Computed values

Calculations on Ta2Ba3Se9 in #14 with BEEF-vdW yield a formation energy of -1.32 eV/atom. Calculations on PrCOB in #8 with DFT-LDA yield a volume of 12.2 Å³/atom. Experiment gives it a volume of 13.05 Å³/atom (296 K, diffraction). With GGA-PBE, we obtain for orthorhombic CZSiS a lattice constant a of 7.384 Å, a lattice constant b of 6.466 Å and a lattice constant c of 6.164 Å. Measurements on it find a = 7.437, b = 6.4, c = 6.139 Å (single crystal, 296 K, single-crystal X-ray diffraction, on the paper's own axes). With r2SCAN+rVV10, we obtain for β-GaS in P63/mmc a lattice constant a of 3.579 Å and a lattice constant c of 15.565 Å. In the lab, GaS (P63/mmc) shows a = 3.586 Å (GaS type).